## Na2NpI8 in C2/m
r2SCAN+rVV10 results
on-site magnetic moment m_Np: 3.11 μ_B

## monoclinic Pd3CuO8 in C2/m, #12
r2SCAN+rVV10 results
mean Cu spin magnetic moment including the spin polarization it induces: 1 μ_B

## Mo2BC in Cmcm
DFT (r2SCAN) results
real permittivity ε′ at 633 nm: 1.6
imaginary permittivity ε″ at 633 nm: 40

## NiAu4Zn5 in P4/mmm
DFT (r2SCAN) results
product of resistivity and electron mean free path along the least favourable axis: 11.0 ×10⁻¹⁶ Ω m²

## tetragonal VSmO4 in I41/a, #88
DFT (r2SCAN) results
remark: 4f levels left out
theoretical minimum direct band gap: 3.33 eV

## Mn3O2(BO3) in Pbam
r2SCAN+U shifted to the HSE06 gap results
refractive index n along [100] at λ = 589 nm: 3.05
refractive index n_b at 589 nm: 2.44
refractive index n in the crystallographic c direction at λ = 589 nm: 3.99

## tetragonal Ba2TeSe2 in I4/mmm, #139
r2SCAN + spin-orbit coupling results
spin splitting ΔE_VB: 0.00 meV
spin-splitting parameter α of the valence band: 0.00 eV Å
conduction-band spin splitting: 0.00 meV
conduction-band spin-splitting coefficient α: 0.00 eV Å

## monoclinic PSe in P21/c, #14
r2SCAN+rVV10 results
C46: 0.5 GPa

## rhombohedral MnCaLi2Cl6 in R3, #146
r2SCAN+U shifted to the HSE06 gap results
long-wavelength refractive index: 1.73
electronic contribution to the dielectric constant: 2.99
n(589 nm): 1.75
long-wavelength Δn: 0.004
double refraction for 589 nm light: 0.004
Abbe number V_d: 44

## NiTa2O6 in P321
hybrid DFT (HSE06) results
magnitude of the largest Ni magnetic moment within atomic spheres: 1.71 μ_B
observed: NiTa2O6 (tri-rutile, P42/mnm): ordered moment 1.93 μB (for Ni, 2 K, neutron powder diffraction)

## Cu11Ga9 in P2/m
DFT (r2SCAN) results
density of states at the Fermi energy: 0.21 per eV per atom

## monoclinic C7H10F6O4 in C2/c, #15
r2SCAN+rVV10 results
F 2p orbital occupancy per atom: 5.3
mean energy of the filled fluorine 2p states measured from the valence band edge: -5.20 eV